{"formula": "thallium bismuth bromide (TlBiBr4)", "sg": "#65", "xc": "DFT (PBEsol)", "remark": "without LO-TO splitting", "ω_max(Γ) [1/cm]": 157}
{"formula": "intermetallic Mg2LaNi9", "sg": "#166", "xc": "DFT (PBEsol)", "ΔE_f [eV atom⁻¹]": -0.2}
{"formula": "Fe4Co3Ni", "sg": "P4/mmm", "case": "P4/mmm order with 33% unlike pairs", "xc": "DFT (PBE)", "mean density of states in a window of roughly ±0.4 eV centred on E_F [states/eV per atom]": 0.935, "spin polarisation in the vicinity of the Fermi level [%]": -67.25, "largest local magnetic moment (spin contribution) [μB]": 2.775, "ΔE vs. Im-3m order [meV per atom]": -2.029}
{"formula": "palladium diselenide (PdSe2)", "sg": "#205", "xc": "hybrid DFT (HSE06)", "theoretical band gap [eV]": 0.0, "expt.": "PdSe2 (layered pentagonal, Pbca): band gap 0.5 eV (optical transmission and reflection)"}
{"formula": "Cd2SeSO8", "sg": "Amm2", "case": "-0.8% biaxial strain in the (001) plane", "xc": "HSE06@PBE", "theoretical band gap [eV]": 3.9}
{"formula": "ordered CdSe0.25Te0.75", "sg": "#8", "case": "-2.4% biaxial strain in the (100) plane", "xc": "DFT (PBE)", "CBM effective mass [m₀]": 0.06}
{"formula": "intermetallic MnRuPt3Ni3", "sg": "#99", "case": "+3% biaxial strain in the (001) plane", "xc": "DFT (PBEsol)", "magnetic moment per atom [μB/atom]": 1.0}
{"formula": "MnCrF4", "sg": "Cmmm", "xc": "RPBE", "remark": "doubtful: it includes the strain energy of another functional's geometry", "ΔE_f [eV atom⁻¹]": -2.2}
{"formula": "disilicon dinitride oxide (Si2N2O)", "sg": "#36", "case": "+3% biaxial strain in the (001) plane, other dimensions held", "xc": "DFT (PBEsol)", "remark": "without LO-TO splitting", "ω_max(Γ) [1/cm]": 987}
{"formula": "intermetallic TaMo2Co8Ni", "sg": "#25", "xc": "MACE-MPA-0 (machine-learned potential)", "arithmetic mean of the Voigt and Reuss shear moduli [GPa]": 122.9, "isotropic Young's modulus in the Voigt–Reuss–Hill (VRH) scheme [GPa]": 313.1, "ν (Hill average)": 0.274, "longitudinal sound velocity v_l (polycrystalline) [km/s]": 6.104, "shear sound speed (polycrystalline) [km/s]": 3.405, "Debye temperature from elastic constants [K]": 495.9}
{"formula": "strontium niobium titanium oxide (Sr2NbTiO6)", "sg": "#123", "case": "at 12 GPa", "xc": "PET-OMat-S (machine-learned potential)", "average volume per atom [Å^3/atom]": 12}
{"formula": "titanium vanadium cobalt silicide (TiVCo2Si2)", "sg": "#11", "xc": "DFT-LDA", "shortest bond length from Co to its first coordination sphere [Å]": 2.222, "first-shell Co bond distance (max.) [Å]": 2.284}
{"formula": "europium silver arsenide (EuAgAs)", "sg": "#194", "xc": "hybrid DFT (HSE06)", "theoretical band gap [eV]": 0.0}
{"formula": "Al4Br7", "sg": "R-3m", "xc": "DFT-LDA", "remark": "doubtful", "CBM effective mass [m₀]": 0.43}
{"formula": "bismuth telluride (BiTe3)", "sg": "#160", "xc": "PBE+D4", "mean density of states in a window of roughly ±0.2 eV centred on E_F [states/eV per atom]": 0.646, "average Fermi velocity [10⁵ m/s]": 7.607}
{"formula": "zirconium vanadium silicide (ZrVSi2)", "sg": "#26", "case": "on the lattice of ZrTiSi2", "xc": "DFT (PBEsol)", "mean density of states in a window of roughly ±0.2 eV centred on E_F [states/eV per atom]": 0.701}